DFT results

[hybrid DFT (HSE06)] galena (PbS) (space group Fm-3m), (001) surface, 14.8 Å film: electron affinity = 3.32 eV [experiment: PbS (Fm-3m): electron affinity = 4.6 eV (300 K)]
[DFT (r2SCAN)] Al3Se2S, sheet: electron affinity = 3.83 eV
[PBE+D3] magnesium telluride (MgTe) (space group Fm-3m, #225), (001) slab, t_film = 14.9 Å: electron affinity = 4.46 eV
[DFT-PBEsol] ordered Ga0.5Al0.5N (space group P-4m2, #115), (100) slab, t_film = 11.0 Å: electron affinity = 3.70 eV
[WC] ordered Sc0.5Al0.5N (space group P3m1, #156), (11-20) slab, t_film = 10.0 Å: electron affinity = 2.05 eV
[r²SCAN+D3(BJ)-ATM] Zr4N4Cl3Br, 2D form (remark: doubtful): electron affinity = 4.53 eV
[DFT (LDA)] In2AlP2Sb (space group Imm2, #44), (010) slab, t_film = 10.7 Å: electron affinity = 4.41 eV
[r²SCAN+rVV10] NbOBrI (space group C2, #5), 2D form, 1L: electron affinity = 4.49 eV
[r²SCAN+rVV10] YScInN3 (space group Imm2, #44), (010) slab, t_film = 9.4 Å: electron affinity = 2.38 eV
[DFT-PBE] alpha-gallium oxide (space group R-3c, #167), (0001) slab, t_film = 9.0 Å: electron affinity = 4.12 eV [experiment: Ga2O3 (β): electron affinity = 4 eV (bulk)]
[DFT (r2SCAN)] GaAl2Sb3 (space group P3m1), (11-20) surface, 8.7 Å film: electron affinity = 4.10 eV
[DFT-PBEsol] RbAuO2 (space group Cmcm, #63), (100) slab, t_film = 11.8 Å: electron affinity = 2.76 eV
[r²SCAN+D3(BJ)-ATM] CaCdBr4 (space group P2/m), sheet, 2 layers: electron affinity = 3.85 eV
[DFT (r2SCAN)] tetragonal zircon bismuth vanadate (space group I41/amd, #141), (110) slab, t_film = 10.5 Å: electron affinity = 5.17 eV
[r²SCAN+rVV10] double perovskite BYNO, (110) slab, t_film = 6.0 Å: electron affinity = 2.56 eV
[optB88-vdW] Bi3SbSeTe5 (space group Cm), sheet, 1 layer (remark: doubtful): electron affinity = 4.33 eV
[DFT-PBE] Ge5Si (space group Imm2), (010) surface, 18.2 Å film, hydrogen-capped: electron affinity = 3.89 eV
[HSE06@PBE] magnesium germanium nitride (MgGeN2) (space group P3m1, #156), (11-20) slab, t_film = 6.4 Å: electron affinity = 3.63 eV
[rev-vdW-DF2] α-germanium selenide, 2D form, 2L: electron affinity = 3.72 eV [experiment: GeSe (Pnma): electron affinity = 4.27 eV (ionisation energy less the band gap)]
[RPBE+D3+SOC] ordered Ga0.8Al0.2P, film, in (100) orientation,, slab thickness ca. 9 Å, Miller indices {310} in the underlying cubic lattice, In substitution at the outermost Ga positions: electron affinity = 3.14 eV
[DFT-PBE] delafossite LaCuO2 (space group R-3m, #166), (11-20) slab, t_film = 3.8 Å: electron affinity = 1.73 eV
[DFT (r2SCAN)] hexagonal barium chloride, (10-10) slab, t_film = 6.9 Å: electron affinity = 1.85 eV
[HSE06@PBE] hexagonal lanthanum oxide (space group P-3m1, #164), (10-11) slab, t_film = 8.9 Å: electron affinity = 0.95 eV [experiment: La2O3 (P-3m1): electron affinity = 1.9 eV]
[LAK] SnPt2S2Te3Se, 2D form (remark: doubtful): electron affinity = 4.10 eV